D019 WCo3: calculated and measured properties

Lattice constant c
- calculated, GGA-PBE: 4.094 Å
- calculated, r²SCAN: 4.109 Å
- calculated, GGA-PBEsol: 4.045 Å
- expt.: 4.13 Å (Ni3Sn type (D0_19), X-ray diffraction)
- expt.: 4.1 Å (D019, Ni3Sn type)

Lattice constant a
- calculated, GGA-PBE: 5.107 Å
- calculated, GGA-PBEsol: 5.046 Å
- calculated, r²SCAN: 5.053 Å
- expt.: 5.13 Å (Ni3Sn type (D0_19), X-ray diffraction)
- expt.: 5.12 Å (DO19)
- expt.: 5.11 Å (D019, Ni3Sn type)

Volume
- calculated, BEEF-vdW: 11.65 Å³/atom
- calculated, GGA-PBEsol: 11.15 Å³/atom
- calculated, GGA-PBE: 11.57 Å³/atom
- calculated, r²SCAN+rVV10: 11.25 Å³/atom
- calculated, PET-OMat-S (machine-learned potential): 11.52 Å³/atom
- calculated, r²SCAN: 11.5 Å³/atom
- calculated, EAM (force field): 12.14 Å³/atom
- calculated, CHGNet 0.3.0 (machine-learned potential): 11.56 Å³/atom
- calculated, MACE-MPA-0 (machine-learned potential): 11.58 Å³/atom
- calculated, optPBE-vdW: 11.63 Å³/atom
- expt.: 11.69 Å³/atom (diffraction)